First-principles data

* Pb3Zn2S2Te3 (Cm), (010) surface, 6.1 Å film: hybrid DFT (HSE06) calculated minimum direct band gap 0.915 eV
* Ba3Au2Zn2As4 (P-3m1), Co substituting for Au, 1 in 6: DFT (PBEsol) (remark: doubtful: the moment doesn't fit the electron count, so bands are partly filled on this k-mesh) cell spin magnetic moment 1.503 μ_B, largest atomic spin magnetic moment 1.151 μ_B
* triclinic copper(II) tungstate, Rh(Cu), sublattice concentration 1/4: DFT (r2SCAN) (remark: not the ground state) calculated widest gap in the density of states around E_F 0.339 eV, calculated HOMO-LUMO energy gap ΔE_HL 0.000 eV; vs expt.: undoped CuWO4 (triclinic, wolframite-related, P-1): band gap = 2.3 eV (300 K, optical absorption)
* WRuGe2 (Fm-3m), neutral Ru vacancy, 32-atom cell: DFT (r2SCAN) average outward displacement of the defect's nearest neighbors 0.087 angstrom, largest atomic shift in the host crystal 0.087 angstrom